{"formula": "ordered Mg0.5Zn0.5Se", "sg": "#160", "case": "under biaxial strain of -3.6% in the (0001) plane, other dimensions fixed", "xc": "G0W0+BSE", "refractive index at 589 nm with excitons": 2.596}
{"formula": "Na2TlNbO4", "sg": "#121", "case": "biaxially strained by -2% in the (001) plane", "xc": "GAM", "remark": "without LO-TO splitting", "highest zone-center phonon [cm-1]": 771}
{"formula": "ZnSe", "sg": "#156", "experiment": "ZnSe (F-43m): volume 22.76 Å³/atom (diffraction)", "xc": "Stillinger-Weber (force field)", "volume [Å³/atom]": 22.8}
{"formula": "Y4AgAl3", "sg": "#47", "xc": "LDA", "volume [Å³/atom]": 22.0}
{"formula": "ordered Ba0.5Sr0.5WO4", "sg": "#82", "xc": "PBEsol", "birefringence (extraordinary less ordinary index)": 0.008}
{"formula": "MgHgS2", "sg": "Pmc21", "xc": "PBEsol", "remark": "doubtful", "static dielectric constant": 11.3}
{"formula": "LiZn2AlS4", "sg": "#121", "xc": "TM", "theoretical smallest direct gap [eV]": 3.101}
{"formula": "RbCl2F", "sg": "#123", "xc": "BEEF-vdW", "remark": "without LO-TO splitting", "highest zone-center phonon [cm-1]": 422}